[r2SCAN] inverse spinel nickel aluminate (space group Imma): volume = 9.3 Å³/atom
[r2SCAN] Sc2ZrTlP2S2 (space group P6_3/mmc): volume = 20.8 Å³/atom
[r2SCAN+rVV10] AlIrCl6 (space group C2): volume = 22.0 Å³/atom
[r2SCAN] CaMgGaTaO6 (space group Pc): volume = 10.8 Å³/atom
[r2SCAN+rVV10] LiBaMgGaSiN4 (space group I-4): volume = 12.5 Å³/atom
[r2SCAN] niobium iridium silicide NbIrSi (space group F-43m): volume = 17.3 Å³/atom; vs observed: NbIrSi (Pnma): volume = 14.76 Å³/atom (diffraction)
[r2SCAN] beta-sodium gallate: volume = 13.1 Å³/atom; vs observed: volume = 13.12 Å³/atom (diffraction)
[r2SCAN] NiZr2Te2 (space group R-3m): volume = 25.4 Å³/atom
[r2SCAN+rVV10] Mg3W4Se8Br6 (space group P312): volume = 24.2 Å³/atom
[PBEsol] uranium hafnium carbide U3Hf5C8 (space group C2/m): volume = 13.2 Å³/atom
[HSE06] sodium magnesium tungsten nitride Na4MgWN4 (space group I222): volume = 14.8 Å³/atom
[r2SCAN] calcium silver oxide Ca3AgO (space group Pm-3m): volume = 22.2 Å³/atom
[r2SCAN] lanthanum iridium oxide La2Ir2O7 (space group Cmc2_1): volume = 13.0 Å³/atom
[r2SCAN] bismuth rhenium oxide BiRe2O6 (space group C2/c): volume = 12.2 Å³/atom
[r2SCAN] Zr9C6As4 (space group R-3m): volume = 15.9 Å³/atom
[r2SCAN] scandium hafnium nitride ScHf2N (space group C222_1): volume = 17.6 Å³/atom
[r2SCANh] Ga32As8P23N (space group I222): volume = 20.4 Å³/atom
[r2SCAN] Ba4Sb3O10 (space group Cm): volume = 16.3 Å³/atom
[r2SCAN+rVV10] Rb2Zn2SbAs (space group Pmmn): volume = 30.4 Å³/atom
[r2SCAN] intermetallic Zr10Ga4Sn3 (space group P31m): volume = 21.2 Å³/atom
[r2SCAN] barium hafnium oxide Ba4HfO6 (space group R-3c): volume = 18.3 Å³/atom
[HSE06] copper(I) tetrafluoroborate (space group I-4): volume = 16.3 Å³/atom
[r2SCAN] barium strontium niobium fluoride BaSr2Nb6F20 (space group C2/c): volume = 16.5 Å³/atom
[r2SCAN+rVV10] Pd6B (space group C2/c): volume = 13.8 Å³/atom
[r2SCAN] CsBa3HfTa2O9(BO3) (space group P4bm): volume = 15.7 Å³/atom
[r2SCAN] KCu7S4 (space group P1): volume = 16.3 Å³/atom
[PBEsol] yttrium rhodium silver silicide YRhAgSi (space group Cmcm): volume = 18.5 Å³/atom
[r2SCAN0] Ca7CuMg16F48 (space group C2/m): volume = 12.6 Å³/atom
[HSE06] K2GaAlTeSe3 (space group Cmmm): volume = 28.4 Å³/atom
[r2SCAN] intermetallic CaNi8Zn15 (space group Cm): volume = 13.6 Å³/atom
[r2SCAN+rVV10] Zr2N2Po (space group Pnma): volume = 18.9 Å³/atom
[r2SCAN+U] Cs3GaNb4W4O24 (space group P1): volume = 15.8 Å³/atom